First-principles data

Task: estimate the PBE+D3(BJ) result for Mo3S8Ta (Pmm2, no. 25).
Answer: density of states within about 0.4 eV of the Fermi level 0.228 states/eV per atom

Q: What does PBE give for neutral copper in an interstitial position in MgPbSeTe (R3m, no. 160) (periodic cell with 28 atoms) (remark: doubtful)?
A: The net spin moment of the cell is 0.210 μB and the largest spin moment on one atom is 0.008 μB.

Task: estimate the LDA result for a sheet of Sb2STe2 (R3m) (2 layers) (remark: doubtful).
Answer: ionization potential 4.5 eV

Q: What does LDA give for the (100) surface of monoclinic CoGe (C2/m) (11.4 Å film) (remark: doubtful: it includes the strain energy of another functional's geometry)?
A: The surface energy is 2.1 J/m².

Q: What does PET-OMat-S (machine-learned potential) give for ferroelectric lithium niobate (R3c, no. 161)?
A: The volume is 11 Å³ per atom.
Experiment gives it a volume of 10.55 Å³/atom (diffraction).

Task: estimate the PW91 result for a (110) film of Ga2Cu (about 10 Å thick).
Answer: density of states within about 0.2 eV of the Fermi level 0.342 states/eV per atom

Task: estimate the PBE+D3(BJ) result for a freestanding sheet of MoS5SeW2 (Cm, no. 8) (2-layer).
Answer: cleavage energy 0.6 J/m²

Q: What does PBEsol give for neutral oxygen in an interstitial position in CGeSi14 (P-4m2, no. 115) (periodic cell with 32 atoms)?
A: The largest shift of a host atom is 0.454 Å.

Task: estimate the PET-OMat-S (machine-learned potential) result for a neutral C vacancy (site 4 of 4) in CaMgC4 (Cm) (24-atom cell, from the pure elements).
Answer: defect formation energy 2.8 eV

Task: estimate the PBE result for Li8SiGeO8 (Amm2).
Answer: energy of formation -2.2 eV per atom

Task: estimate the PBE result for CdSnTe3 (R3m, no. 160).
Answer: volume 31 Å³ per atom

Task: estimate the PET-OMat-S+D3(BJ) (machine-learned potential) result for the (11-20) facet of zinc germanium nitride (R3m, no. 160) (9.6-Å-thick slab).
Answer: surface energy 1.5 J/m²

Q: What does PBEsol give for C3HfN2NbZr3 (Imm2, no. 44)?
A: The volume is 12 Å³ per atom.

Task: estimate the vdW-DF-cx result for GeNiPt3Si3 (Pm, no. 6).
Answer: density of states within about 0.4 eV of the Fermi level 0.295 states/eV per atom

Task: estimate the rev-vdW-DF2 result for a freestanding sheet of SSeW (remark: doubtful).
Answer: electron affinity 3.4 eV

Task: estimate the PET-MAD-S 1.6+D3(BJ) (machine-learned potential) result for As2Ga5P2Sb (R3m, no. 160).
Answer: energy of formation -0.4 eV per atom

Q: What does PBE give for LiNa7O4 (P-43m, no. 215)?
A: The theoretical band gap is 2.1 eV.

Q: What does PBEsol give for a neutral Sc-on-In antisite in YSc2In2N5 (C2/m) (30-atom cell, from the pure elements)?
A: The defect formation energy is -4.3 eV.

Q: What does r²SCAN give for a (11-20) film of YB2 (about 12 Å thick, with Hf for the outermost Y)?
A: The work function is 4.1 eV.

Task: estimate the r²SCAN result for TiTaNbO6 (C2/m).
Answer: density of states within about 0.4 eV of the Fermi level 0.262 states/eV per atom

Q: What does MS2 give for a (100) surface slab of HfSi2Ti (~7 Å thick, indexed on the ordered crystal's axes)?
A: The work function is 3.8 eV.

Task: estimate the LDA result for CdI2-type magnesium iodide (P-3m1, no. 164).
Answer: theoretical widest gap near the Fermi level 3.487 eV and theoretical gap between filled and empty levels 3.487 eV

Q: What does LDA give for a freestanding sheet of tetragonal BiLaOS2 (2-layer)?
A: The cleavage energy is 0.5 J/m².

Task: estimate the SevenNet-0 (machine-learned potential) result for the (11-20) facet of Ge5SSe2Te2 (R3m, no. 160) (4.0-Å-thick slab).
Answer: surface energy 0.1 J/m²

Q: What does PBE+D3(BJ) give for a freestanding sheet of AlInS3 (Cm, no. 8) (3-layer)?
A: The cleavage energy is 0.3 J/m².

Q: What does PBE give for neutral hydrogen in an interstitial position in Li6O4Zn (P42/nmc, no. 137) (supercell size: 44 atoms, reference: pure elements)?
A: The defect formation energy is 2.3 eV.

Task: estimate the PBE+D3(BJ) result for a freestanding sheet of beta-gallium selenide (1-layer slab).
Answer: electron affinity 3.8 eV
In experiments on GaSe (phase not stated), the electron affinity is 3.35 eV.

Q: What does SevenNet-0 (machine-learned potential) give for Na2NbO6Ta (R3, no. 146)?
A: The shear modulus (Hill average) is 51.44 GPa, the Young's modulus (Hill average) is 133.7 GPa, the elastic constant C11 is 199.2 GPa, the elastic constant C12 is 70.40 GPa, the elastic constant C13 is 69.24 GPa and the elastic constant C33 is 184.6 GPa.

Q: What does PBEsol+D3(BJ) give for the (010) facet of AlAs2Ga2P (Cm, no. 8) (4.0-Å-thick slab)?
A: The ionization potential is 5.5 eV.

Task: estimate the RPBE result for the (110) facet of CNZr2 (P4/mmm, no. 123) (7.0-Å-thick slab).
Answer: density of states within about 0.2 eV of the Fermi level 0.289 states/eV per atom

Task: estimate the MACE-MPA-0+D3(BJ) (machine-learned potential) result for KNaNbO6Ta (F-43m, no. 216).
Answer: energy of formation -2.7 eV per atom

Q: What does PBEsol give for GaGePt6Si (P-6, no. 174)?
A: The volume is 15 Å³ per atom.